Computed values

In experiments on bulk YInO3 (P63cm), the band gap is 3.8 eV (powder, diffuse reflectance edge). orthorhombic yttrium indium oxide(100) (thickness t = 8.7 Å) was studied in HISS, where its computed electronic band gap equals 4.0 eV.
orthorhombic ZnMg2HgTe4 in #25 was studied in DFT (PBEsol), where its average distance from Mg to its 4 nearest neighbors equals 2.777 Å.
Within DFT (PBEsol), Cs4SSe in R-3m (remark: doubtful: it relaxed to a cell whose proportions differ from the given one's by over 8%) is found to have a volume of 45 Å3/atom.
Within HISS, In4NAs3 in P-4m2 is found to have a computed energy separation between the highest filled and lowest empty states of 0.134 eV.
Within SCAN+rVV10, trigonal PdTiTe4 in #164 is found to have a density of states within about 0.4 eV of the Fermi energy of 0.582 states/eV per atom.
Within HSE06 hybrid DFT, cubic Mn2TaHf in #225 is found to have a magnetization M of 0.1 μB per atom.
hexagonal SnAgSc(11-20) in #187 (thickness t = 9.3 Å) was studied in r2SCAN meta-GGA, where its mean nearest-neighbor separation equals 2.870 Å, its slab thickness between the outermost nuclei equals 7.372 Å and its minimum distance between any two atoms equals 2.691 Å.
A Ru_Be center in bromellite (beryllium oxide) (5.56% Ru substitution) was studied in r2SCAN meta-GGA, where its cell parameter a equals 2.736 Å, its c equals 4.482 Å, its average distance from the impurity site to the 4 nearest atoms equals 2.022 Å and its relative variation of the volume per atom equals 5.655 %.
Within r2SCANh, triclinic Zn2Cu4Si2TeSe7 in #1 (pair in the far arrangement) (remark: doubtful: it includes the strain energy of another functional's geometry) is found to have an energy change ΔE on forming the pair from isolated defects of -0.035 eV.
A thin film exposing the (10-10) face of In6MgCa2 (film thickness ~11 Å, plane indexed on the ordered lattice) was studied in DFT (PBEsol), where its cell parameter a equals 6.375 Å, its unit-cell parameter b equals 6.596 Å, its mean nearest-neighbor separation equals 3.019 Å and its vertical height h between the lowest and highest atoms equals 9.594 Å.
Within MS-PBEl, Ti substituting for V (13-fold site) in a sheet of V3S2 (6.67% Ti) (remark: doubtful) is found to have a work function of 4.1 eV.
A (100) film of MoRu2Ni (about 8 Å thick ({11-20} on the underlying hexagonal axes), with Cu for the outermost Ni) was studied in HSE06 hybrid DFT, where its computed electronic band gap equals 0.0 eV.
A Sb_As center in orthorhombic AlGaNAs in #17 (1/8 substitution) was studied in DFT (PBEsol), where its density of states within about 0.4 eV of the Fermi energy equals 0.178 states/eV per atom.
A V_Cd^0 center (site 1 of 6) in rhombohedral HgCd6Se7 in #160 (pure-element reservoirs, 42-atom supercell) was studied in r2SCAN meta-GGA, where its formation enthalpy equals 3.7 eV.
Zr4Ti3N7 in P-1 was studied in optB88-vdW, where its density of states within about 0.4 eV of the Fermi energy equals 0.388 states/eV per atom.
monoclinic In5P3As2 in #5 was studied in SevenNet-l3i5+D3(BJ) (machine-learned potential), where its Debye characteristic temperature from elastic data equals 269.4 K.
orthorhombic Sn2Lu(001) in #63 (thickness t = 6.4 Å) was studied in HSE06 hybrid DFT, where its density of states within about 0.2 eV of the Fermi energy equals 0.612 states/eV per atom.
A two-dimensional crystal of rhombohedral Ga2MgTe4 in #166 (1L) was studied in r2SCAN+D3(BJ), where its cleavage energy equals 0.3 J m⁻².
Within PET-MAD-S 1.6 (machine-learned potential), a neutral Ga-on-N antisite (next to 1 Ga) in Ca2InGaN2 in P4mm (24-atom cell, from the pure elements) is found to have a formation enthalpy of 4.0 eV.
Within r2SCAN meta-GGA, an Ag_Ni center (next to 2 Mn, 8 Ni and 2 Pt) in tetragonal Ni12Pt2FeMn in #123 (1/24 substitution) is found to have a density of states within about 0.4 eV of the Fermi energy of 0.902 states/eV per atom, a spin polarization near E_F of -64.64 %, a net magnetic moment of the simulation cell (spin only) of 32.22 Bohr magnetons and a maximum site-projected spin moment of 3.772 Bohr magnetons.
cubic NiCuP in #216 was studied in r2SCAN meta-GGA, where its cell parameter a equals 5.318 Å.
Within AM05, a Ge_Ga center in hexagonal Ga3Ta2Hf3 in #193 (1/12 substitution) is found to have a density of states within about 0.4 eV of the Fermi energy of 0.508 states/eV per atom.
SrMnSb2 in P4/nmm was studied in DFT (PBEsol) (remark: not the ground state), where its magnetization M equals 0.9 μB per atom.
As measured, RuS2 (Pa-3) has a band gap of 1.4 eV. Within HSE06 hybrid DFT, pyrite-type RuS2 in Pa-3 is found to have a computed electronic band gap of 1.7 eV.
Within rev-vdW-DF2, a thin film exposing the (11-20) face of AuK2Cs3As2 (film thickness ~9 Å, plane indexed on the ordered lattice) is found to have an ionisation energy of 2.6 eV.
Within r2SCAN+rVV10, monoclinic TiIn2Se3 in #11 is found to have a volume of 25 Å3/atom.
A neutral S-on-Cu antisite in MgCuSnS4 in Imma (28-atom cell, from the pure elements) was studied in DFT-LDA (remark: doubtful: it includes the strain energy of another functional's geometry), where its formation enthalpy equals 1.3 eV.
Within DFT (PBEsol), rhombohedral Sc2MgSe in #166 is found to have a frequency of the lowest Γ-point optical mode (negative values denote imaginary frequencies) of 146.0 cm⁻¹.
Within HSE12, the (11-20) surface of BaNiO3 in P63mc (8.4 Å film) is found to have a computed electronic band gap of 2.9 eV.
A V_Ag^0 center (3-fold site) in monoclinic Hg4Ag5P8Cl5 in #12 (pure-element reservoirs, 44-atom supercell) was studied in DFT-LDA (remark: doubtful: it includes the strain energy of another functional's geometry), where its formation enthalpy equals 1.2 eV.
Within HSE06 hybrid DFT, the (110) surface of Co3CuAl4 in P2/m (4.6 Å film) is found to have a density of states within about 0.2 eV of the Fermi energy of 0.258 states/eV per atom, a spin polarization near E_F of 25.74 % and a maximum site-projected spin moment of 1.631 Bohr magnetons.
A Ga_Zn^0 center in tetragonal GaZnTi2 in #123 (pure-element reservoirs, 32-atom supercell) was studied in r2SCAN+D3(BJ)-ATM, where its formation enthalpy equals -0.6 eV.